DFT results

orthorhombic Cs2Pb2Cl3IBr2 (#25), (001) in-plane biaxial strain of +2%
functional: PET-MAD-S 1.6 (machine-learned potential)
volume: 42.0 Å³ per atom

FePd2Pt (Fmmm), spins alternating (001) planes
functional: DFT (PBE)
volume: 14.7 Å³ per atom

LiMoN2 (R3m)
functional: SevenNet-l3i5 (machine-learned potential)
volume: 9.9 Å³ per atom

cubic CuAlCr4S8 (copper aluminum chromium sulfide) (#216), under an applied pressure of 12 GPa
functional: SevenNet-0 (machine-learned potential)
volume: 15.8 Å³ per atom

orthorhombic KYSn2O6 (potassium yttrium tin oxide) (#38), under an applied pressure of 2.5 GPa
functional: MACE-MPA-0 (machine-learned potential)
volume: 13.4 Å³ per atom

tetragonal Bi4Ti3O12 (bismuth titanium oxide) (#139), I4/mmm starting geometry
functional: DFT (PBE)
volume: 12.9 Å³ per atom
experiment: Bi4Ti3O12 (Fmmm): volume 12.97 Å³/atom (diffraction)

trigonal HfZr2S6 (hafnium zirconium sulfide) (#164), (0001) in-plane biaxial strain of -4.5%
functional: revTPSS
volume: 19.7 Å³ per atom

CdI2-type PdTe2
functional: DFT (PBE)
volume: 26.0 Å³ per atom
experiment: volume 23.90 Å³/atom (113 K, diffraction)

cubic TaPtSi (tantalum platinum silicide) (#216)
functional: MACE-MPA-0 (machine-learned potential)
volume: 17.6 Å³ per atom

cubic Mn-Ga compound MnGa (#221)
functional: DFT (PBEsol)
volume: 12.5 Å³ per atom

tetragonal La2FeCoSi2 (lanthanum iron cobalt silicide) (#115), (100) in-plane biaxial strain of -0.5%
functional: DFT (PBE)
volume: 19.9 Å³ per atom

MgTi4O8 (R-3m), +1.5% biaxial strain in the (0001) plane
functional: DFT-LDA
volume: 11.0 Å³ per atom